DFT results

Within LDA, MoNaCsCl6 in P312 is found to have a calculated Eg of 0.00 eV. Ga2SeTe2 in Imm2 was studied in WC (remark: doubtful: it includes the strain energy of another functional's geometry), where its formation energy equals -0.35 eV atom⁻¹. Pd4Au in I4/mmm was studied in HSE06, where its density of states within about 0.2 eV of the Fermi energy equals 0.819 states/eV per atom. Within PBEsol, wurtzite cadmium(II) selenide in P63mc (biaxially strained by +2% in the (10-10) plane) is found to have a lowest zone-centre optic mode frequency (negative when imaginary) of 34.88 cm-1. zinc-blende BP in F-43m (-3.6% uniaxial strain along [001]) was studied in GFN1-xTB (tight binding), where its calculated smallest direct gap equals 2.726 eV. In experiments on BP (F-43m), the smallest direct gap is 4.25 eV (film, photo- and electroreflectance). Within PBEsol, Cu6AuSi in P-6m2 (remark: without LO-TO splitting) is found to have an ω_max(Γ) of 253 cm-1. Within r²SCAN, SnZnCu2SeTe3 in Cm (biaxially strained by +2% in the (001) plane) is found to have a longest Se bond length in the first coordination shell of 2.639 angstrom and a perpendicular strain ε⊥ along the (001) normal of -2.362 %. Zn4Mg3O7 in R3m (biaxially strained by +2% in the (0001) plane) was studied in r2SCAN+D3(BJ)-ATM, where its calculated smallest direct gap equals 1.729 eV. Within HSE06, Si2Ge3 in R-3m is found to have a calculated Eg of 0.91 eV. In the lab, Si0.4Ge0.6 (alloy, amorphous) shows an optical gap of 1.41 eV (film, hydrogenated alloy). Within r2SCAN+rVV10, TiTeH2 in R-3m (on the lattice of HfTeH2) (remark: without LO-TO splitting) is found to have an ω_max(Γ) of 1263 cm-1. GaAuSe2 in P42/m was studied in LDA, where its hole conductivity effective mass (directional harmonic mean) equals 0.518 mₑ, its Hill-averaged shear modulus GH equals 6.69 GPa, its Hill-averaged Young's modulus equals 17.74 GPa, its elastic stiffness coefficient c11 equals 21.05 GPa and its elastic stiffness coefficient c12 equals 12.81 GPa. In2SMoO8 in Cmmm was studied in r²SCAN, where its formation energy equals -1.45 eV atom⁻¹. Within PBEsol, Zr2Sn in I4/mcm is found to have a density of states within about 0.2 eV of the Fermi energy of 0.536 states/eV per atom, a Hill-averaged shear modulus GH of 68.89 GPa, a Hill-averaged Young's modulus of 171.5 GPa, an elastic stiffness coefficient c11 of 175.9 GPa, an elastic stiffness coefficient c12 of 72.75 GPa and an elastic stiffness coefficient c13 of 75.06 GPa. Bi2Mg2Sr in I4/mmm (biaxially strained by +1% in the (001) plane) was studied in PBEsol, where its atomic volume equals 30.7 Å^3/atom. Within HSE06, TaC in P-62m is found to have an atomic volume of 12.0 Å^3/atom. Experiment gives TaC (Fm-3m) a volume of 11.04 Å³/atom (diffraction). Within r²SCAN, AlSbO4 (aluminium antimonate) in P3121 is found to have an atomic volume of 15.4 Å^3/atom. Within PBEsol, H-phase AlTi2C is found to have a phonon contribution to the basal-plane electrical resistivity at 300 K of 8.361 μΩ cm, a ρph(300 K) along c of 34.09 μΩ cm, an e-ph coupling constant of 0.151 and an electron MFP at 300 K of 15.94 nm. As measured, it has a resistivity of 36 μΩ cm (295 K) and a resistivity of 22.6 μΩ cm (298 K, electrical conductivity). Within PBEsol, AgRuTiY in P4mm is found to have an atomic volume of 18.1 Å^3/atom. Within PBEsol, Au3AgLi4S4 in C2/m is found to have a calculated Eg of 1.19 eV. Y3O in R-3c was studied in PBEsol, where its resistivity ρ at 300 K equals 63.3 μΩ cm. Al2Li2Se3Te in C2 was studied in PBEsol, where its hole conductivity effective mass (directional harmonic mean) equals 0.526 mₑ, its Hill-averaged shear modulus GH equals 15.81 GPa, its Hill-averaged Young's modulus equals 41.42 GPa, its Poisson's ratio νH in the Hill approximation equals 0.310 and its speed of sound (longitudinal, polycrystalline) equals 3.951 km/s. Ni4TiZrSi4 in Cmmm was studied in MACE-MPA-0 (machine-learned potential), where its K0 equals 171 GPa. BiPtMgLi in F-43m was studied in PET-MAD-S 1.6 (machine-learned potential), where its atomic volume equals 18.4 Å^3/atom. PtRh2V in P4/mmm was studied in OFR2, where its average Fermi velocity equals 3.210 10⁵ m/s. Within PET-OMAD-S (machine-learned potential), WNbMo6 in Amm2 is found to have a K0 of 251 GPa. Within AM05, Cd4S3Se in I4/mmm is found to have a density of states within about 0.2 eV of the Fermi energy of 0.197 states/eV per atom. CuPt in P4mm was studied in LDA, where its density of states within about 0.2 eV of the Fermi energy equals 0.898 states/eV per atom. Within r2SCAN+rVV10, ZrHf3Cl8 in R3m is found to have a CBM effective mass of 0.66 mₑ. NbV2Al3 in C2/m was studied in r²SCAN, where its a equals 9.022 angstrom, its b-axis length equals 3.868 angstrom, its lattice parameter c equals 5.566 angstrom, its mass density equals 5.101 g cm⁻³, its mean nearest-neighbour distance equals 2.667 angstrom and its ∠(a, c) of the conventional cell equals 112.4 °. InAlSb2 in Pmn21 was studied in LDA, where its calculated Eg equals 0.48 eV. CaCd2Sb2 in P-3m1 (at 6 GPa) was studied in r²SCAN (remark: doubtful), where its total (electronic + ionic) dielectric constant equals 18.9. AlNbO4 in Pnc2 (+1.6% uniaxial strain along [100]) was studied in r²SCAN, where its calculated smallest direct gap equals 3.759 eV.